1. CuAlSe2 [P3m1]: PET-MAD-S 1.6 (machine-learned potential) lowest ω_opt(Γ) (< 0 if imaginary) 56.83 cm^-1
2. IrRhCdIn [F-43m, cubic]: rSCAN atomic volume 16.5 A^3/atom
3. Ga3AlBP5 [R3m, rhombohedral]: PET-MAD-S 1.6+D3(BJ) (machine-learned potential) second-order elastic constant C44 53.38 GPa, ν (Hill average) 0.244, theoretical Vickers hardness (H_v, empirical model) 8.812 GPa, polycrystalline P-wave velocity 6.868 km s⁻¹, polycrystalline shear wave velocity 3.999 km s⁻¹, Θ_D (elastic) 501.3 K
4. Sc2CuIn [P4/mmm, tetragonal], at 1 GPa: DFT-LDA atomic volume 18.2 A^3/atom
5. B11 TiAg, +1.6% [110] uniaxial strain: PBEsol+DMFT largest screened d-shell local moment in the paramagnetic phase 0.072 Bohr magnetons, instantaneous d-shell moment (maximum over sites) 1.673 Bohr magnetons, quasiparticle mass enhancement 1/Z 1.129
6. MnPtF6 [R-3]: hybrid DFT (HSE06) atomic volume 14.3 A^3/atom [experiment: volume = 13.30 Å³/atom (diffraction)]
7. BaIr2BP [I4mm]: DFT (r2SCAN) a-axis length 3.941 Å, c 12.06 Å, ρ 9.993 g/cm^3, mean nearest-neighbour (NN) spacing 2.414 Å
8. Nb4SiC2P [P-6m2, hexagonal]: BEEF-vdW density of states within about 0.2 eV of the Fermi energy 0.364 states/eV per atom
9. BaAuO2 [C2/m, monoclinic]: DFT (r2SCAN) (remark: doubtful: two programs disagree under PBEsol) ρ 8.422 g/cm^3
10. Ta3TiW4 [P4/mmm, tetragonal]: PET-OMAD-S (machine-learned potential) heat of formation -0.03 eV/atom
11. MoAu8 [I4/mmm]: vdW-DF-cx calculated bandgap 0.00 eV
12. CaB2GeO6 [R-3]: DFT (PBEsol) electron band mass 1.38 m₀